DFT results

Crystal	Space group	System	measured	Theory	Remark	Result
hexagonal CdIn<sub>2</sub>O<sub>6</sub>Sn	P-6m2, #187	-	-	r2SCAN	-	formation energy -1.49 eV atom⁻¹
ZrTaNb4N6	C2/m	-	-	PET-OMat-S (machine-learned potential)	-	atomic volume 11.2 Å3/atom
rhombohedral MoN<sub>2</sub>V	R-3m, #166	-	-	WC	-	density of electronic states g(E) within roughly 0.2 eV on either side of the Fermi level 0.817 states/eV per atom; avg. Fermi velocity v<sub>F</sub> 3.943 10⁵ m/s
V3AlC2	P63/mmc	-	-	PET-OMat-S (machine-learned potential)	-	atomic volume 11.1 Å3/atom
Zn2NCl	P3m1	+2% biaxial strain in the (0001) plane	-	LDA	-	softest optical mode frequency at q = 0 (negative if unstable) 77.72 1/cm
trigonal GeSeSn<sub>2</sub>Te<sub>2</sub>	P3m1, #156	-	-	PBE	-	atomic volume 29.9 Å3/atom
Sr2Br3I	P-6m2	-	-	PET-OMAD-S+D3(BJ) (machine-learned potential)	without LO-TO splitting	highest Γ-point phonon frequency 188 1/cm
WMo2	Fmmm	-	-	PBE	-	calculated bandgap 0.00 eV
wurtzite ZnTe	P63mc	-	-	SevenNet-0 (machine-learned potential)	-	softest optical mode frequency at q = 0 (negative if unstable) 43.45 1/cm
hexagonal MgO<sub>2</sub>Zn	P-6m2, #187	-0.8% uniaxial strain along [0001]	-	PET-OMAD-S (machine-learned potential)	-	atomic volume 11.2 Å3/atom
Bi3Sb5	Cm	Cm order with 42% unlike pairs	-	PBE	-	E − E(R3m ordering) 8.445 meV per atom
GeBiSbTe₄	-	2D form	-	PBE	-	calculated E<sub>g</sub>^dir 0.631 eV
orthorhombic Fe<sub>3</sub>Mn<sub>2</sub>Pt<sub>3</sub>	Pmm2, #25	-	-	PET-OMat-S (machine-learned potential)	without LO-TO splitting	highest Γ-point phonon frequency 298 1/cm
tetragonal Ag<sub>13</sub>Mg<sub>3</sub>	P4mm, #99	-2% biaxial strain in the (001) plane	-	PBEsol	doubtful	density of electronic states g(E) within roughly 0.4 eV on either side of the Fermi level 0.253 states/eV per atom; strain-induced change in total energy 5.217 meV per atom
trigonal Mg<sub>2</sub>O<sub>3</sub>Zn	P-3m1, #164	+3% uniaxial strain along [0001], other dimensions held	-	PBE	-	softest optical mode frequency at q = 0 (negative if unstable) 112.6 1/cm; average high-frequency dielectric constant 3.812; polarization-averaged long-wavelength refractive index 1.952; birefringence Δn (n<sub>e</sub> − n<sub>o</sub>) -0.003
trigonal potassium hexafluorogermanate	-	+1.5% uniaxial strain along [0001], other dimensions held	-	HSE06@PBE	-	calculated E<sub>g</sub>^dir 8.447 eV
zinc-blende cadmium telluride	F-43m, #216	-	volume = 34.01 Å³/atom (diffraction)	LAK	-	atomic volume 37.5 Å3/atom
trigonal C<sub>2</sub>HfN<sub>2</sub>Ta<sub>3</sub>	P3m1, #156	-2.4% uniaxial strain along [0001], other dimensions held	-	RPBE	-	density of electronic states g(E) within roughly 0.2 eV on either side of the Fermi level 0.381 states/eV per atom
orthorhombic Fe<sub>2</sub>Ni<sub>4</sub>PdPt	Pmmm, #47	-	-	EAM (force field)	-	atomic volume 11.9 Å3/atom
In₂GaAlO₆	Cm	(100)-plane biaxial strain: -1.2%	-	LDA	doubtful	harmonic average of the effective mass of holes over crystal directions 3.709 mₑ
orthorhombic NbO<sub>4</sub>V	Cmmm, #65	-	-	PBEsol	-	density of electronic states g(E) within roughly 0.2 eV on either side of the Fermi level 0.564 states/eV per atom; spin polarization around the Fermi energy 82.54 %; max. atomic spin moment m<sub>s</sub> 1.482 Bohr magnetons
RbSn2N3O12	R-3	-	-	r2SCAN	-	atomic volume 11.1 Å3/atom
tetragonal GaO<sub>6</sub>Pb<sub>2</sub>Sb	P4/mmm, #123	-	-	optB88-vdW	-	calculated E<sub>g</sub>^dir 0.616 eV
orthorhombic PtSi<sub>2</sub>Zr	Pmn2<sub>1</sub>, #31	-1.2% biaxial strain in the (001) plane	-	PBEsol	-	unit cell dimension a 4.016 Å; lattice constant b 5.679 Å; c-axis length 5.359 Å; density 9.304 g/cm^3; average distance from each atom to its closest neighbor 2.550 Å; shortest Si nearest-neighbour distance 2.480 Å
orthorhombic BaTe<sub>6</sub>Zr	Amm2, #38	+1.5% biaxial strain in the (001) plane	-	PBE+D3(BJ)	-	strain-induced change in total energy 4.873 meV per atom; average of the two in-plane principal stresses (tension taken as positive) 1.644 GPa
rhombohedral LiO<sub>2</sub>V	R-3m, #166	-3% uniaxial strain along [0001]	-	PBEsol	-	softest optical mode frequency at q = 0 (negative if unstable) 304.4 1/cm
Na3ScI6	Fm-3m	at 6 GPa	-	HSE06	-	calculated E<sub>g</sub>^dir 3.026 eV
trigonal Pt<sub>2</sub>S<sub>5</sub>SeZr	P3m1, #156	-	-	PBE+D3(BJ)	-	atomic volume 19.3 Å3/atom
rhombohedral Cr<sub>3</sub>F<sub>12</sub>NaRb<sub>2</sub>	R-3m, #166	-	-	PBE+U	-	unit cell dimension a 7.473 Å; c-axis length 18.37 Å
Bi<sub>2</sub>GeS<sub>2</sub>Te<sub>2</sub>	-	2D form, +0.8% uniaxial strain in its plane, at right angles to a shortest lattice vector	-	PBEsol	doubtful	electron affinity χ 4.87 eV
monoclinic CoMn<sub>2</sub>NiP<sub>2</sub>	P2<sub>1</sub>/m, #11	+4.5% shear strain between [001] and [010]	-	PBEsol	-	magnetic moment per atom 0.84 μB per atom
hexagonal FeSb<sub>2</sub>Sc<sub>6</sub>	P-62m, #189	-2% biaxial strain in the (0001) plane	-	r²SCAN+rVV10	-	density of electronic states g(E) within roughly 0.2 eV on either side of the Fermi level 0.864 states/eV per atom